{"formula": "FeMnTa₂", "sg": "P4/mmm", "xc": "LAK", "magnetic moment [μB per atom]": 0.22}
{"formula": "Ca3VCAs2", "sg": "P-6m2", "xc": "PW91", "magnetic moment [μB per atom]": 0.32}
{"formula": "NbCrS₄", "sg": "Cmmm", "case": "AFM stacking of FM (010) layers", "xc": "revPBE", "magnetic moment [μB per atom]": 0.00}
{"formula": "VTa2NbS8", "sg": "Pmmm", "case": "-3% biaxial strain in the (001) plane", "xc": "GGA-PBEsol", "magnetic moment [μB per atom]": 0.01}
{"formula": "TiMg₇", "sg": "P6̄m2", "case": "+1.5% biaxial (0001) strain at constant perpendicular cell length", "xc": "GGA-PBE", "magnetic moment [μB per atom]": 0.18}
{"formula": "MnSnBi", "sg": "Fmmm", "case": "-2.25% biaxial strain in the (010) plane", "xc": "GGA-PBEsol", "magnetic moment [μB per atom]": 0.97}
{"formula": "HfMnCo", "sg": "Imma", "xc": "optB88-vdW", "remark": "not the ground state", "magnetic moment [μB per atom]": 0.35}
{"formula": "CoRu", "sg": "C2/m", "xc": "GGA-PBE", "magnetic moment [μB per atom]": 0.51}
{"formula": "FeCrAs₂", "sg": "P3̄m1", "case": "(0001) in-plane biaxial strain of +1%", "xc": "GGA-PBE", "magnetic moment [μB per atom]": 0.62}
{"formula": "Ni2In-type SnMn₂", "xc": "revTPSS", "magnetic moment [μB per atom]": 2.03, "measured": "saturation moment per atom = 0.9 μB"}
{"formula": "NiCoMn₈O₁₀", "sg": "P1", "xc": "PBE+U", "magnetic moment [μB per atom]": 0.25}
{"formula": "PbMnLa₃O₈", "sg": "Cmcm", "xc": "r²SCAN", "magnetic moment [μB per atom]": 0.15}
{"formula": "FeMn₂Si", "sg": "Fm3̄m", "xc": "GGA-PBE", "remark": "not the ground state", "magnetic moment [μB per atom]": 0.54}
{"formula": "rutile ferrous fluoride", "case": "in the unit cell of MnF₂", "xc": "r2SCAN0", "magnetic moment [μB per atom]": 0.00, "measured": "FeF2 (amorphous): saturation moment per atom = 1.3 μB (film, approximate; saturated at high field, below 21 K, magnetization)"}
{"formula": "NbTaV₂O₈", "sg": "C222", "case": "-4.5% biaxial (001) strain at constant perpendicular cell length", "xc": "GGA-PBE", "magnetic moment [μB per atom]": 0.31}
{"formula": "cubic perovskite BaCrO3", "sg": "Pm-3m", "xc": "HSE", "remark": "not the ground state", "magnetic moment [μB per atom]": 0.40}
{"formula": "Rb2OsBr6", "sg": "Fm-3m", "xc": "GGA-PBEsol", "magnetic moment [μB per atom]": 0.22}
{"formula": "Au₃Co₃Ru₂", "sg": "P4mm", "case": "under uniaxial strain of +2% in the [100] direction", "xc": "MS2", "remark": "doubtful: the cells may be in different spin or electronic states, so their differences needn't come from the stated change", "magnetic moment [μB per atom]": 1.07}
{"formula": "CrLaGe₃", "sg": "P6₃/mmc", "case": "under uniaxial strain of -1.5% in the [112̄0] direction", "xc": "vdW-DF-cx", "magnetic moment [μB per atom]": 0.27, "measured": "unstrained CrLaGe3 (hexagonal, P63/mmc): saturation moment per atom = 0.25 μB"}
{"formula": "MnPO₃", "sg": "C2/m", "xc": "LDA+U", "magnetic moment [μB per atom]": 0.00}
{"formula": "SnVSr₂S₆", "sg": "P3̄m1", "case": "at 6 gigapascals", "xc": "GGA-PBEsol", "magnetic moment [μB per atom]": 0.10}
{"formula": "GdScO3", "sg": "P3m1", "xc": "LAK", "magnetic moment [μB per atom]": 1.40}
{"formula": "CdMnTe₂", "sg": "R3m", "case": "at 1 gigapascals", "xc": "LDA", "remark": "not the ground state", "magnetic moment [μB per atom]": 1.25}
{"formula": "grattarolaite (Fe₃PO₇)", "case": "(0001) in-plane biaxial strain of +2.4%", "xc": "LDA+U", "remark": "not the ground state", "magnetic moment [μB per atom]": 1.36}
{"formula": "Heusler MnPd2Sb", "sg": "Fm-3m", "xc": "GGA-PBE", "magnetic moment [μB per atom]": 1.08, "measured": "saturation moment per atom = 1.1 μB (powder)"}
{"formula": "WMoIr2Co4", "sg": "Amm2", "case": "+2.4% shear strain between [001] and [100]", "xc": "GGA-PBEsol", "magnetic moment [μB per atom]": 0.18}
{"formula": "NiMnBa₂O₆", "sg": "P4/mmm", "case": "under uniaxial strain of -0.5% in the [110] direction", "xc": "revPBE", "magnetic moment [μB per atom]": 0.41}
{"formula": "Sn₂NiCo₃", "sg": "Amm2", "xc": "GGA-PBE", "magnetic moment [μB per atom]": 0.44}
{"formula": "ilmenite FeTiO₃", "xc": "GGA-PBE", "magnetic moment [μB per atom]": 0.80}
{"formula": "PdPtMn₂", "sg": "Pmmm", "case": "under uniaxial strain of +3.6% in the [100] direction, other dimensions fixed", "xc": "GGA-PBEsol", "magnetic moment [μB per atom]": 0.00}
{"formula": "H4NiO2BrCl", "sg": "Cm", "xc": "MS2", "magnetic moment [μB per atom]": 0.22}
{"formula": "Fe₃RuV₂P₁₂", "sg": "P2/m", "xc": "GGA-PBE", "magnetic moment [μB per atom]": 0.10}